Simulation summary

Task: estimate the PET-MAD-S 1.6 (machine-learned potential) result for TaSTe [F-43m].
Answer: volume 25 Å³ per atom

Task: estimate the SevenNet-l3i5 (machine-learned potential) result for CoPtNi2Si4 [Pm].
Answer: shear modulus (Hill average) 50.13 GPa, Young's modulus (Hill average) 136.6 GPa, Poisson's ratio (Hill average) 0.362, longitudinal speed of sound in a polycrystal 5.440 km/s, transverse speed of sound in a polycrystal 2.530 km/s and elastic Debye temperature 362.4 K

Task: estimate the HSE06@PBE result for PbAl2HfO6 [P4/mmm] (at 4 GPa).
Answer: theoretical smallest direct gap 4.139 eV

Q: What does r²SCAN+D3(BJ) give for HfNbSe4 [P2/m]?
A: The volume is 23 Å³ per atom.

Q: What does r²SCAN give for NaLuS2 [R-3m]?
A: The theoretical smallest direct gap is 3.660 eV.

Q: What does r²SCAN give for Zn2SnO4 [Pbam] (+1% biaxial strain in the (001) plane, other dimensions held)?
A: The mean electron effective mass is 0.20 electron masses.
When unstrained Zn2SnO4 (Fd-3m) is measured, the electron mass is 0.23 m_e.

Task: estimate the LDA result for Ti5Al2C3 MAX phase (+2% biaxial strain in the (0001) plane).
Answer: density of states within about 0.2 eV of the Fermi level 0.307 states/eV per atom, energy relative to the unstrained cell 12.25 meV/atom and mean in-plane stress, positive in tension 7.578 GPa

Task: estimate the PET-MAD-S 1.6 (machine-learned potential) result for TiVSi2 [Cmmm] (at 4 GPa).
Answer: volume 13 Å³ per atom

Task: estimate the PBE result for GeHf5N8 [Pm].
Answer: formation energy -1.3 eV per atom

Q: What does rev-vdW-DF2 give for AlB3N4 [Imm2] (at 1.5 GPa) (remark: doubtful)?
A: The hole mass (harmonic mean over directions) is 1.073 m_e.

Task: estimate the PBE0 result for CdZnW2O8 [P2] (-0.8% biaxial strain in the (100) plane).
Answer: theoretical smallest direct gap 5.097 eV

Q: What does LDA give for In2GaAlO6 [P-6m2] (-0.8% uniaxial strain along [0001])?
A: The mean electron effective mass is 0.22 electron masses.

Q: What does LDA give for TaVO5 [Pm]?
A: The volume is 12 Å³ per atom.
When TaVO5 (Pnma) is measured, the volume is 16.19 Å³/atom (diffraction).

Q: What does LDA give for ordered AlP0.5As0.5 [P3m1] (+2.4% biaxial strain in the (0001) plane)?
A: The volume is 22 Å³ per atom.

Task: estimate the PBEsol result for ordered In0.5Al0.5Sb [P3m1].
Answer: volume 32 Å³ per atom

Task: estimate the PET-MAD-S 1.6 (machine-learned potential) result for RbWN2F [P4/mmm] (remark: without LO-TO splitting).
Answer: highest zone-center phonon frequency 497 cm⁻¹